Computed values

CuCoY2O6 (R-3) by DFT-HSE06 => magnetic moment 0.20 μB/atom
TiTaS2Se2, 2D form by DFT-PBEsol (remark: doubtful) => magnetic moment 0.07 μB/atom
PdCo3Mn (Imm2), -2.4% isotropic strain within the (010) plane by DFT-r2SCAN => magnetic moment 1.79 μB/atom
Cu3Cr (Pm-3m) by DFT-PBEsol (remark: not the ground state) => magnetic moment 1.03 μB/atom
Ni3FeB4 (Pmm2) by DFT-PBEsol => magnetic moment 0.13 μB/atom
BaFeSeO6 (P312), on the lattice of BaFeTeO6 by rSCAN => magnetic moment 0.22 μB/atom
MnCaTeSO8 (P3m1) by DFT-HSE06 => magnetic moment 0.42 μB/atom
Co3Ti (I4/mmm) by TM => magnetic moment 0.81 μB/atom
FeI4 (I-42m) by DFT-r2SCAN => magnetic moment 0.80 μB/atom
Cu6MnTiSc4 (P-3m1) by DFT-r2SCAN => magnetic moment 0.37 μB/atom
PuB12 (Fm-3m), +3% uniaxial strain along [001] by DFT-PBEsol => magnetic moment 0.32 μB/atom
BiFeCu (P4/nmm) by DFT-r2SCAN => magnetic moment 0.90 μB/atom
VCdO3 (I4/mcm) by PBEsol+SOC => magnetic moment 0.04 μB/atom; vs experiment: VCdO3 (Pnma): net moment = 0.2 μB/atom (roughly, at 2 K, by SQUID magnetometry, on a polycrystal)
MnMg3O4 (Pmmm), +1.6% isotropic strain within the (010) plane by LDA+U => magnetic moment 0.00 μB/atom
Pt2FeTi (I4/mmm) by DFT-PBEsol => magnetic moment 0.60 μB/atom
Co2Ta (Fd-3m), ferromagnetic (001) sheets with alternating magnetization by OFR2 => magnetic moment 0.00 μB/atom
Zn2MnBa2As2O2 (I4/mmm), ferromagnetic (101) sheets with alternating magnetization by DFT-HSE06 => magnetic moment 0.00 μB/atom
TiMoZrS3Se3 (R3) by rev-vdW-DF2 => magnetic moment 0.09 μB/atom
Co2Ir3Mo (P-6m2) by DFT (LDA) => magnetic moment 0.57 μB/atom
Al6Fe5 (Immm), -0.5% isotropic strain within the (010) plane by DFT-r2SCAN => magnetic moment 0.68 μB/atom
Ni4PtFe2Mn (P4/mmm) by PBEsol+SOC => magnetic moment 1.35 μB/atom
Fe7Ge (Fm-3m) by DFT-r2SCAN => magnetic moment 2.36 μB/atom
Ni3Fe (Pmmm) by DFT-HSE06 => magnetic moment 1.39 μB/atom; vs experiment: Fe0.25Ni0.75 (Pm-3m): saturation moment per atom = 1.22 μB (single crystal, 300 K, atomically ordered, volume magnetization)
MoZrHfS6 (P-31c) by vdW-DF-cx (remark: doubtful: the cells may be in different spin or electronic states, so their differences needn't come from the stated change) => magnetic moment 0.21 μB/atom
CoIrFe4Ge2 (P-4m2) by DFT-HSE06 => magnetic moment 1.54 μB/atom
Hf2Mn4Al3 (P-3m1), spins ferromagnetic by DFT (LDA) => magnetic moment 0.33 μB/atom
PuF3 (plutonium trifluoride) (P63/mmc), +1.6% uniaxial strain parallel to [11-20] by DFT-r2SCAN => magnetic moment 1.25 μB/atom
WCrSi4C6 (P3m1), +2.4% biaxial strain in the (0001) plane by r2SCAN+SOC => magnetic moment 0.17 μB/atom
Co2Cu2TeO6 (C2/m) by DFT-HSE06 => magnetic moment 0.55 μB/atom
CrRaSeO6 (P312), external pressure of 6 GPa by SCAN => magnetic moment 0.22 μB/atom
UGd6O12 (R-3) by r2SCANh => magnetic moment 2.21 μB/atom
NiAg (Pmma), spins alternating (100) planes by PBEsol+SOC => magnetic moment 0.00 μB/atom